Calculated properties

compound; space group; measured; functional; result
Lu₂Mg₁₇; R3̄m; -; r²SCAN; formation energy 0.03 eV/atom
FeN₂Th; P4/mmm; -; r²SCAN; net magnetic moment 0.68 μB/atom
Ag₃Cs₂RbSb₂; R3̄m; -; r2SCAN+rVV10; formation energy -0.39 eV/atom
Lu₃Pt₅Sc; P6̄2m; -; GGA-PBE; net magnetic moment 0.00 μB/atom
Mn₄SbV₃; Im3̄m; -; r²SCAN; net magnetic moment 0.75 μB/atom
AlLiS₂; I4̄2d; -; HSE; theoretical band gap 4.60 eV
BiISe; Pnma; band gap = 1.29 eV (powder, diffuse reflectance); DD-r2SCANH with spin-orbit coupling; theoretical band gap 1.46 eV
FMnO; P4₁2₁2; -; GGA-PBE; volume 10.8 Å³/atom
Ag₂Cu₂O₃; I4₁/amd; -; r2SCAN+rVV10; "spin polarisation of a current along its best direction 0.0 %; largest altermagnetic splitting 0.00 eV; mean altermagnetic splitting 0.000 eV; lead of the best altermagnetic order over the best other -17.2 meV per magnetic atom"
K3Ba3Bi2Sb; P-62m; -; r²SCAN; net magnetic moment 0.00 μB/atom
Ca2V3O8; C2/m; -; r2SCAN+U; volume 12.0 Å³/atom
VO2; R-3; VO2 (P21/c): density = 4.65 g/cm³ (specific gravity), cohesive energy = 5.96 eV per atom (heats of formation); r²SCAN; "density 3.58 g/cm³; energy above competing phases 129 meV/atom; cohesive energy 5.96 eV/atom"
CmTlPb₂Po₄; I4̄m2; -; r²SCAN; volume 37.0 Å³/atom
As₄ScZr₃; P4/mmm; -; PBEsol, fully quasi-harmonic; mean linear thermal expansion at 300 K in the full quasi-harmonic approximation by PBEsol 10.1 10⁻⁶/K
H₆HfMg; R3; -; r²SCAN; volume 6.8 Å³/atom
tetragonal AlH₄Na; -; density = 1.28 g/cm³ (tetragonal); GGA-PBE; "density 1.29 g/cm³; energy above competing phases -18 meV/atom; cohesive energy 2.40 eV/atom"
Be₃C₄N₈Rb₂; C2; -; DD-RSH-CAM with spin-orbit coupling; theoretical band gap 6.76 eV
Mg₂MnO₆W; R3; -; r2SCAN+U; volume 10.8 Å³/atom
ReFeB; Pnma; -; r²SCAN; bulk modulus 290 GPa
MnRhTe; P4/nmm; -; the learned potential PET-OMATPES, at its own relaxed structure and not DFT's; "volume in a learned potential, at its own relaxed structure 19.03 Å³ per atom; formation energy in a learned potential, at its own relaxed structures -0.368 eV per atom; energy above rivals in a learned potential, at its own relaxed structures 167 meV per atom"
AuBa₃BiI₂; P4/mmm; -; HSE; volume 49.4 Å³/atom
LiInSi2O6; Cc; -; r²SCAN; "density 2.33 g/cm³; energy above competing phases 125 meV/atom; cohesive energy 5.57 eV/atom"
AsLiO₃; P3̄1m; AsLiO3 (R-3): volume = 9.48 Å³/atom (diffraction); r2SCANh; volume 9.8 Å³/atom
Mn2MoO4; C2/m; -; r2SCAN+U; net magnetic moment 0.29 μB/atom